DFT results

Crystal; Symmetry; Case; Functional; Remark; Result; experiment
BaNi2GePb; I4mm; -; DFT (PBE); -; volume 23.0 Å³/atom; -
tetragonal LiBeP; P4/nmm; under biaxial strain of +1.5% in the (001) plane, other dimensions fixed; r2SCAN meta-GGA; -; "total energy per atom referenced to zero strain 3.260 meV per atom; direction-averaged in-plane stress σip (positive for tension) 2.839 GPa"; -
rutile SnO2; -; -; DFT (PBEsol); -; computed min. direct gap 0.919 eV; band gap = 3.6 eV (n-type)
cubic FeCr2S4; Fd-3m; 5 GPa; DFT (PBE); -; volume 16.4 Å³/atom; FeCr2S4 (Fd-3m) at ambient pressure: volume = 17.85 Å³/atom (diffraction)
cubic Fe7Ni; Im-3m; (111) biaxial strain, ε = +1.6%; CHGNet 0.3.0 (machine-learned potential); -; "total energy per atom referenced to zero strain 3.852 meV per atom; direction-averaged in-plane stress σip (positive for tension) 3.200 GPa"; -
BaPbTiO4; I4mm; -; GW (G0W0@PBE); -; computed band gap 3.14 eV; -
tetragonal ordered BaHg0.5Mg0.5O2; P4/mmm; -; DFT (PBEsol); -; volume 18.3 Å³/atom; -
monoclinic ordered Al0.5Ga0.5P0.25As0.75; Pm; -; PET-OMat-S (machine-learned potential); without LO-TO splitting; top zone-centre optical mode 402 cm^-1; -
tetragonal RbAgO; P4/nmm; in the RbKO lattice; MACE-MPA-0 (machine-learned potential); without LO-TO splitting; top zone-centre optical mode 513 cm^-1; -
MnPtSb; F-43m; -; SevenNet-l3i5 (machine-learned potential); -; "polycrystalline longitudinal sound velocity 3.655 km s⁻¹; polycrystalline shear wave velocity 1.442 km s⁻¹; Debye characteristic temperature from elastic data 178.7 K"; -
tetragonal Pb3Zr2O7; I4/mmm; -; SCAN; -; electron effective mass 0.43 m₀; -
MoS2; -; sheet, +3% uniaxial strain along a shortest lattice vector; PW91; -; lowest zone-center optical phonon frequency (negative if imaginary) 268.2 cm^-1; -
WSeTe; -; 2D sheet, +1.2% in-plane biaxial strain; rev-vdW-DF2; -; "total energy per atom referenced to zero strain 3.660 meV per atom; average in-plane stress σ2D (+ tensile, − compressive) 1.431 N/m"; -
wurtzite SiGe; P63mc; -; DFT (PBEsol); -; "elastic constant C13 28.62 GPa; elastic constant C33 191.7 GPa; elastic constant C44 45.11 GPa; νH 0.215; Vickers hardness (empirical model) 8.643 GPa; polycrystalline longitudinal sound velocity 6.325 km s⁻¹"; -
chalcopyrite CuGaSe2; -; -; DFT-LDA; -; lowest zone-center optical phonon frequency (negative if imaginary) 67.98 cm^-1; -
cubic GdPt2; Fd-3m; -; DFT (PBEsol); -; computed band gap 0.00 eV; -